epsilon-Ag3Sn: calculated and measured properties

Young's modulus. Calculations give 82 GPa with PBEsol, 80 GPa with r2SCAN+rVV10, 72 GPa with r2SCAN and 73 GPa with HSE06. Experiment gives 75 GPa (nanoindentation).

Band gap. Calculations give 0.00 eV with r2SCAN, 0.00 eV with MS-B86bl, 0.00 eV with r2SCAN+SOC, 0.00 eV with PBE+SOC, 0.00 eV with PBE, 0.00 eV with LDA, 0.00 eV with r2SCAN+rVV10, 0.00 eV with rSCAN, 0.00 eV with PBEsol, 0.00 eV with revPBE+D3(BJ), 0.00 eV with PBE+D3(BJ), 0.00 eV with LDA (VWN), 0.00 eV with HSE12s and 0.00 eV with HSE06. Measurements give 0 eV (a metal, no gap).

Thermal expansion at 300 K. Calculations give 24.4 10⁻⁶/K with PBEsol, 24 10⁻⁶/K with r2SCAN, 20.4 10⁻⁶/K with PBEsol, quasi-harmonic to first order and 23.9 10⁻⁶/K with r2SCAN, quasi-harmonic to first order. Measurements give 21 10⁻⁶/K (298 to 333 K).

Resistivity at 300 K. Calculations give 9.63 μΩ cm with r2SCAN and 9 μΩ cm with PBEsol + spin-orbit coupling. Experiment gives 12.5 μΩ cm (Cu3Ti type (oP8)).

Density. Calculations give 9.454 g/cm³ with PBE, 9.754 g/cm³ with r2SCAN, 10.11 g/cm³ with PBEsol and 9.95 g/cm³ with r2SCAN+rVV10. In the lab it is 9.93 g/cm³ (Cu3Ti type (oP8)) and 9.83 g/cm³ (aged filings).

Formation energy. Calculations give 0.026 eV/atom with PET-MAD-S 1.6 (machine-learned potential), -0.037 eV/atom with LDA, -0.052 eV/atom with PBEsol, -0.024 eV/atom with PET-OMat-S (machine-learned potential), -0.023 eV/atom with SevenNet-l3i5 (machine-learned potential), -0.001 eV/atom with r2SCAN+rVV10, -0.024 eV/atom with PBE, -0.047 eV/atom with PET-OMAD-S (machine-learned potential), -0.031 eV/atom with HSE06, -0.015 eV/atom with RPA@r2SCAN, -0.024 eV/atom with MACE-MPA-0 (machine-learned potential), 0.006 eV/atom with optB88-vdW, 0.019 eV/atom with r2SCAN and 0.02 eV/atom with r2SCAN-L. Measurements give -16.7 kJ/mol, or -0.0433 eV/atom (formation enthalpy, ε, 298 K, nominal composition Ag0.744Sn0.256, tin solution calorimetry).